First-principles data

Crystal	Symmetry	Case	experiment	Functional	Remark	Result
GeBi2S2Te2	-	sheet	-	HSE06	doubtful	electron affinity χ 4.67 eV
TiSe	P6_3/mmc	fixed TiTe cell	-	PBE	-	electronic DOS in a window of about ±0.2 eV centered on the Fermi energy 1.002 states/eV per atom
NbKH3	Pm-3m	-	-	PBEsol	without LO-TO splitting	highest phonon wavenumber at q = 0 (without LO–TO splitting) 1434 cm^-1
Ga2In2SSe3	P3m1	-	-	PBE+D3(BJ)	-	atomic volume 26.0 Å^3/atom
Mg2AsBr	R3m	-	-	LDA	-	enthalpy of formation -0.82 eV per atom
beta-Sn	-	(001) biaxial strain, ε = +2%	-	GFN1-xTB (tight binding)	-	E_strained − E_unstrained 13.82 meV/atom; mean in-plane normal stress in the tension-positive convention 4.798 GPa
CuPt3	P-6m2	fixed Co3Cu cell	-	PBEsol	-	computed VBM–CBM gap 0.00 eV
TaMoS4	R3m	-	-	optB88-vdW	-	electronic DOS in a window of about ±0.2 eV centered on the Fermi energy 0.403 states/eV per atom
ordered CdTe0.5Se0.5	P-4m2	-4.5% (001) biaxial strain, out-of-plane dimension fixed	-	mBJ	-	computed VBM–CBM gap 1.68 eV
Al2In2AsSb3	Pmm2	-	-	PBEsol	-	longitudinal sound velocity vl (polycrystalline) 4.137 km s⁻¹; transverse sound velocity vt of the polycrystalline aggregate 2.264 km s⁻¹; θD from the mean sound velocity 241.5 K
PbSrPI	-	two-dimensional crystal	-	PET-OMat-S (machine-learned potential)	without LO-TO splitting	highest phonon wavenumber at q = 0 (without LO–TO splitting) 249 cm^-1
rock-salt PbTe	Fm-3m	+0.8% biaxial strain in the (111) plane	unstrained PbTe (Fm-3m): volume 29.18 Å³/atom (diffraction)	LDA	-	atomic volume 32.8 Å^3/atom
CaMg2Bi2	P-3m1	-	-	LDA	-	elastic constant C33 68.37 GPa; elastic constant C44 29.07 GPa; Poisson's ratio (Voigt–Reuss–Hill average) 0.241; longitudinal sound velocity vl (polycrystalline) 3.634 km s⁻¹; transverse sound velocity vt of the polycrystalline aggregate 2.123 km s⁻¹; θD from the mean sound velocity 228.9 K
tolbachite (CuCl2)	-	-	density 3.4 g/cm³ (tolbachite), a = 6.904, b = 3.3, c = 6.824 Å (298 K, powder X-ray diffraction, on the paper's own axes)	rev-vdW-DF2	-	crystal density 3.473 g/cm^3; mean nearest-neighbour distance 2.286 Å; lattice parameter a 6.833 Å; b-axis lattice constant 3.316 Å; c 6.528 Å; interaxial angle β in the conventional cell 119.6 deg
Sn3HfO8	Pmmm	(010) biaxial strain, ε = +4.5%	-	PBEsol	-	distance from tin to the furthest atom in its first coordination sphere 2.182 Å; strain perpendicular to the (010) plane -1.775 %
NiFeSi4	R-3m	-	-	PET-OMat-S (machine-learned potential)	-	atomic volume 13.1 Å^3/atom
rock-salt RbBr	-	-	volume 40.65 Å³/atom (diffraction)	PBE+D3(BJ)	-	atomic volume 40.3 Å^3/atom
SiSn	P63mc	-0.5% biaxial strain in the (0001) plane	-	GFN1-xTB (tight binding)	without LO-TO splitting	highest phonon wavenumber at q = 0 (without LO–TO splitting) 364 cm^-1
CdPbI4	P4/mmm	-	-	TPSS	doubtful: the gap is so narrow that the bands may be inverted	reciprocal of the direction-averaged inverse hole effective mass 1.012 m₀
tetragonal TiPbO3	P4mm	(001) biaxial strain, ε = +1.6%	unstrained TiPbO3 (P4mm): volume 12.68 Å³/atom (298 K, diffraction)	PET-MAD-S 1.6 (machine-learned potential)	-	atomic volume 12.9 Å^3/atom
ordered Zr0.25Ti0.75O2	C222	[001] axis strained uniaxially by -1%	-	PBE	-	distance from oxygen to the furthest atom in its first coordination sphere 2.131 Å; average transverse strain 0.419 %
TiZr2S6	P-3m1	-	-	MACE-MPA-0 (machine-learned potential)	-	bulk modulus B 92 GPa
NbV3Li3O8	C2/m	-	-	PBE	-	net magnetization 0.12 μB/atom
Ni3Fe	R-3m	-	Ni3Fe (Pm-3m): volume 11.14 Å³/atom (diffraction)	EAM (force field)	-	atomic volume 11.1 Å^3/atom
ordered Hf0.5Zr0.5O2	P-42_1m	-	-	PBE	-	computed direct band gap 3.729 eV
Fe8Co7Ni	P4/mmm	at 6 GPa	-	PBE	-	computed VBM–CBM gap 0.00 eV
Sr2TiNbO6	P4/mmm	-	-	SevenNet-0 (machine-learned potential)	-	elastic constant C44 67.55 GPa
TaNbP2	P-6m2	-	-	PET-MAD-S 1.6 (machine-learned potential)	-	GH 114.9 GPa; Young's modulus E in the Hill approximation 281.1 GPa; elastic constant C11 261.3 GPa; elastic constant C12 92.34 GPa; elastic constant C13 120.7 GPa; elastic constant C33 362.4 GPa
Co	Fm-3m	-	volume 11.13 Å³/atom (291 K, diffraction)	PBE	-	atomic volume 10.9 Å^3/atom
Zn5S2Se2Te	R3m	-	-	PBE	-	atomic volume 23.4 Å^3/atom
W3NbSe5Te3	P3m1	-	-	LAK	doubtful: it includes the strain energy of another functional's geometry	enthalpy of formation -0.35 eV per atom
double perovskite Cs2AgAsCl6	Fm-3m	+1.2% uniaxial strain along [001]	-	PBE	-	atomic volume 29.6 Å^3/atom